Calculated properties

With PBE, we obtain for PtZnGa2 (P-3m1) (remark: without LO-TO splitting) a highest zone-center phonon of 229 cm-1.
Calculations on GaInSeTe (R3m) ((0001) plane strained biaxially by -1%) with SevenNet-0+D3(BJ) (machine-learned potential) (remark: without LO-TO splitting) yield a highest zone-center phonon of 243 cm-1.
With PBE, we obtain for cubic Na3SbSe4 (I-43m) (-1.2% biaxial strain in the (001) plane) (remark: without LO-TO splitting) a highest zone-center phonon of 243 cm-1.
With SevenNet-l3i5 (machine-learned potential), we obtain for BCT-zinc oxide (at a pressure of 6 GPa) (remark: without LO-TO splitting) a highest zone-center phonon of 570 cm-1. In the lab, ZnO (P63mc) shows a highest zone-centre phonon of 552 cm⁻¹ (the silent B1 mode, at 10 K, by inelastic neutron scattering, on a single crystal).
Calculations on Zr$_{2}$BiNaO$_{6}$ (R3) ((10$\bar{1}$0) plane strained biaxially by -1%) with PBEsol (remark: without LO-TO splitting) yield a highest zone-center phonon of 770 cm-1.
Calculations on α-cobalt (P6$_{3}$/mmc) with PBEsol (remark: without LO-TO splitting) yield a highest zone-center phonon of 270 cm-1.
Calculations on cubic zirconium(IV) nitride with r2SCAN (remark: without LO-TO splitting) yield a highest zone-center phonon of 675 cm-1.
With PBE, we obtain for rock-salt TiN (Fm-3m) (remark: without LO-TO splitting) a highest zone-center phonon of 506 cm-1.
Calculations on a two-dimensional structure of MoWS$_{4}$ (+6% in-plane uniaxial strain perpendicular to the shortest lattice vector) with Stillinger-Weber (force field) (remark: without LO-TO splitting) yield a highest zone-center phonon of 496 cm-1.
With PBEsol, we obtain for rock-salt indium antimonide ((001) plane strained biaxially by +1%) (remark: without LO-TO splitting) a highest zone-center phonon of 117 cm-1. As measured, unstrained InSb (zincblende, F-43m) has a highest zone-centre phonon of 179.6 cm⁻¹ (300 K, polarized micro-Raman).
With PBEsol, we obtain for Mg$_{2}$SSe (P3m1) (remark: without LO-TO splitting) a highest zone-center phonon of 331 cm-1.
Calculations on CsCl-type SiRu with optB88-vdW (remark: without LO-TO splitting) yield a highest zone-center phonon of 196 cm-1.
With PBE, we obtain for NaLiCu2O4 (P-1) (remark: without LO-TO splitting) a highest zone-center phonon of 630 cm-1.
Calculations on a two-dimensional structure of arsenic trichloride with PBEsol (remark: without LO-TO splitting) yield a highest zone-center phonon of 330 cm-1.
Calculations on AlTi$_{3}$Co$_{4}$ (Im$\bar{3}$m) with MACE-MPA-0 (machine-learned potential) (remark: without LO-TO splitting) yield a highest zone-center phonon of 333 cm-1.
Calculations on SnCd$_{5}$S$_{2}$Se$_{4}$ (P3m1) with PET-OMat-S (machine-learned potential) (remark: without LO-TO splitting) yield a highest zone-center phonon of 259 cm-1.